DFT results

| crystal | symmetry | system | theory | remark | result | lab value |
|---|---|---|---|---|---|---|
| Al1 As1 In1 Sb1 | No. 156 | - | WC | - | calculated band gap 0.0 eV | - |
| Cu2 S2 Se1 Sn1 | No. 8 | - | ωB97X | - | calculated widest gap near the Fermi level 5.401 eV; calculated gap between filled and empty levels 5.401 eV | - |
| Cu3 Mg2 Pd3 | No. 47 | Ag replacing Cu (next to 4 Cu, 4 Mg and 4 Pd), 1 in 12 | DFT (r2SCAN) | - | density of states within about 0.4 eV of the Fermi level 0.233 states/eV per atom | - |
| Cu8 In1(100) surface | No. 139 | 3.9 Å film | DFT-LDA | - | density of states within about 0.2 eV of the Fermi level 0.325 states/eV per atom | - |
| Al1 Ba1 Ca1 O6 Ru1 | No. 216 | - | hybrid DFT (HSE06) | not the ground state | density 5.791 g/cm³; mean distance to the nearest neighbour 2.085 Å; lattice constant a 7.722 Å; mean distance from Ba to its 12 nearest neighbours 2.730 Å; mean distance from Ca to its 12 nearest neighbours 2.730 Å | - |
| Al1 Pd1 Zr2 | - | (110) film, about 11 Å thick, with Ga for the outermost Al | HISS | - | density of states within about 0.2 eV of the Fermi level 0.468 states/eV per atom | - |
| GaAlSeS | P-3m1 | sheet, 4 layers | DFT-LDA | - | ionization potential 6.1 eV | - |
| Cu1 Fe1 Sb1 | No. 129 | - | DFT (r2SCAN) | - | density of states within about 0.2 eV of the Fermi level 0.389 states/eV per atom; spin polarisation near the Fermi level -21.28 %; largest spin moment on one atom 2.826 μB | ordered moment = 1.5 μB (for Fe, neutron powder diffraction) |
| Ba3 Ga2 Pt7 | No. 12 | Au replacing Pt (6-fold site), 1 in 21 | rev-vdW-DF2 | - | density of states within about 0.4 eV of the Fermi level 0.381 states/eV per atom | - |
| SnPb2O4 | P1 | - | r2SCAN+rVV10 | - | mean electron effective mass 0.80 electron masses | - |
| RbKCuAs | P21/m | Ca substituting for Rb, 1 in 8 | vdW-DF2 | doubtful: it includes the strain energy of another functional's geometry | substitution energy 0.8 eV | - |
| Mo1 N6 Ta2 W3 | No. 156 | neutral N-site vacancy (next to 3 Mo and 1 W), 48-atom cell | WC | - | density of states within about 0.4 eV of the Fermi level 0.577 states/eV per atom | - |
| F6 K1 Rb2 Rh1(110) surface | No. 225 | 12.6 Å film | HISS | - | ionization potential 7.0 eV | - |
| Ba7LaBi2Se4 | P1 | far pair | hybrid DFT (HSE06) | - | density of states within about 0.4 eV of the Fermi level 0.575 states/eV per atom | - |
| WMo3SSe7 | Pm | Sb substituting for Mo (site 1 of 3), 1 in 12 | r2SCAN+rVV10 | - | net spin moment of the cell 0.999 μB; largest spin moment on one atom 0.267 μB | - |
| Hf2TaS4Se2 | C2/m | sheet, 3 layers | r2SCAN+D3(BJ) | - | cleavage energy 0.4 J/m² | - |
| Cu2 Ga2 Mg1 Sr1 | No. 12 | Zn replacing Mg, 1 in 4 | DFT (PBEsol) | - | substitution energy 0.4 eV | - |
| Ge1 Ru8 Si7 | No. 123 | neutral Ge antisite on the Si site (site 1 of 5), 32-atom cell, from the pure elements | hybrid DFT (HSE06) | doubtful: it includes the strain energy of another functional's geometry | formation energy 0.9 eV | - |
| Al2 Ga1 P3(10-10) surface | No. 157 | 5.8 Å film | DFT (PBEsol) | - | electron affinity 4.6 eV | - |
| Pt2 Ta1 | - | (001) film, about 8 Å thick ({11-20} on the underlying hexagonal axes), with V for the outermost Ta | HSE03 | doubtful: this k-mesh is coarse for a metal | work function 4.3 eV | - |
| Fe1 Sc6 Zn5(001) surface | No. 71 | 20.6 Å film | DFT (PBEsol) | - | surface energy 1.4 J/m² | - |
| Ni2 V3(110) surface | No. 139 | 5.3 Å film | MEAM (force field) | - | surface energy 2.2 J/m² | - |
| Al3 As7 Ga5 P1 | No. 1 | - | MGGAC | - | calculated widest gap near the Fermi level 2.204 eV; calculated gap between filled and empty levels 2.204 eV | - |
| Al3 Cr1(0001) surface | No. 194 | 4.5 Å film | TM | - | density of states within about 0.2 eV of the Fermi level 0.674 states/eV per atom; spin polarisation near the Fermi level -31.05 %; largest spin moment on one atom 3.040 μB | - |
| Cl4 I2 Nb1 Rb1 | No. 2 | - | hybrid DFT (HSE06) | doubtful: it includes the strain energy of another functional's geometry | formation energy -1.3 eV per atom | - |
| Ca3GeN3 | R-3 | - | mBJ | - | mean electron effective mass 0.84 electron masses | - |
| Co1 Ge1 Mn1 Ti1(110) surface | No. 216 | 4.1 Å film | rev-vdW-DF2 | doubtful: it includes the strain energy of another functional's geometry | surface energy 2.2 J/m² | - |
| Li5 Tl2 | No. 166 | Ag replacing Tl, 1 in 8 | DFT (r2SCAN) | - | substitution energy 0.5 eV | - |
| Cl2 Ge1 Y2 | No. 164 | sheet, 1 layer | DFT-LDA | - | electron affinity 4.6 eV | - |
| Cu3 Ga2 Sc1 | No. 194 | Mn replacing Sc, 1 in 6 | DFT (PBEsol) | - | density of states within about 0.4 eV of the Fermi level 0.396 states/eV per atom; spin polarisation near the Fermi level -2.32 %; net spin moment of the cell 3.546 μB; largest spin moment on one atom 3.613 μB | - |
| In6 Ni1 Rh5(001) surface | No. 10 | 13.7 Å film | optB88-vdW | doubtful: it includes the strain energy of another functional's geometry | surface energy 1.1 J/m² | - |
| Cr1 Mo3(110) surface | No. 123 | 8.7 Å film | vdW-DF3-opt2 | doubtful: it includes the strain energy of another functional's geometry | surface energy 3.1 J/m² | - |